Within r2SCAN+SOC, the Nb-Zn-Ag compound NbZn$_{2}$Ag (space group P4/mmm) is found to have a V/N of 16 Å³/atom.
LiRh2Sn (space group Fm-3m) was studied in PBEsol, where its V/N equals 14 Å³/atom.
Ta2NbSi2 (space group P4/mbm) was studied in HISS, where its V/N equals 16 Å³/atom.
Pb2SnS3 (space group Imm2) was studied in PET-OMAD-S (machine-learned potential), where its V/N equals 25 Å³/atom.
As measured, NbIr3 (Pm-3m) has a volume of 14.72 Å³/atom (diffraction). the Nb-Ir compound NbIr$_{3}$ (space group R$\bar{3}$m) was studied in PBEsol, where its V/N equals 15 Å³/atom.
Within PET-OMat-S (machine-learned potential), AlBN$_{2}$ (space group P$\bar{4}$m2) (pressurized to 2.5 GPa) is found to have a V/N of 8 Å³/atom.
Li$_{2}$MgGeTe$_{4}$ (space group I$\bar{4}$) (+2% biaxial strain parallel to (001)) was studied in CHGNet 0.3.0 (machine-learned potential), where its V/N equals 31 Å³/atom.
Within SevenNet-0 (machine-learned potential), HfTaSi$_{2}$C$_{4}$ (space group P3m1) is found to have a V/N of 13 Å³/atom.
Experiment gives unstrained NbTe2 (C2/m) a volume of 26.20 Å³/atom (diffraction). 1T-NbTe2 (space group P-3m1) (-1% uniaxial strain along [1-100]) was studied in HSE06+D3(BJ), where its V/N equals 24 Å³/atom.
In$_{3}$AlSb$_{4}$ (indium aluminum antimonide) (space group R3m) was studied in HSE06, where its V/N equals 34 Å³/atom.
Within PBEsol, the Ta-Cr-Ru compound Ta$_{2}$CrRu (space group Fm$\bar{3}$m) is found to have a V/N of 15 Å³/atom.
Within HSE06, Al$_{5}$P$_{3}$As$_{2}$ (space group R3m) is found to have a V/N of 21 Å³/atom.
Within PBEsol, BeZn$_{3}$Se$_{2}$STe (space group Cm) is found to have a V/N of 21 Å³/atom.
Ga$_{6}$AlP$_{3}$As$_{4}$ (space group R3m) was studied in PBEsol, where its V/N equals 22 Å³/atom.
Within MACE-MPA-0 (machine-learned potential), Cu2Au (space group Cmcm) is found to have a V/N of 14 Å³/atom.
Within r2SCAN+rVV10+SOC, the Ni-Au-Sn compound Ni$_{5}$AuSn$_{6}$ (space group R$\bar{3}$) (pressurized to 12 GPa) is found to have a V/N of 16 Å³/atom.
As measured, AlN (P63mc) at ambient pressure has a volume of 10.43 Å³/atom (diffraction). zinc-blende aluminium nitride (pressurized to 6 GPa) was studied in MEAM (force field), where its V/N equals 10 Å³/atom.
CdMgZnSSe$_{2}$ (space group Cc) (+1.5% uniaxial strain parallel to [010]) was studied in r²SCAN, where its V/N equals 25 Å³/atom.
Within HSE06, Zr3Nb2MoN6 (space group P3m1) is found to have a V/N of 11 Å³/atom.
tetragonal strontium hafnium oxide (space group I4/mcm) (+4.5% biaxial strain parallel to (100)) was studied in PET-OMat-S (machine-learned potential), where its V/N equals 15 Å³/atom.
TaTe$_{2}$H (space group R3m) was studied in r2SCAN+rVV10, where its V/N equals 21 Å³/atom.
Experimentally, LiCrO2 (R-3m) has a volume of 8.76 Å³/atom (diffraction). Within HSE06, lithium chromite (LiCrO$_{2}$) (space group Cmcm) is found to have a V/N of 9 Å³/atom.
Cu3TaSeS2Te (space group Cm) was studied in optB88-vdW, where its V/N equals 23 Å³/atom.
Within PBEsol, InAl$_{3}$Sb$_{4}$ (indium aluminum antimonide) (space group P$\bar{4}$3m) (pressurized to 1 GPa) is found to have a V/N of 30 Å³/atom.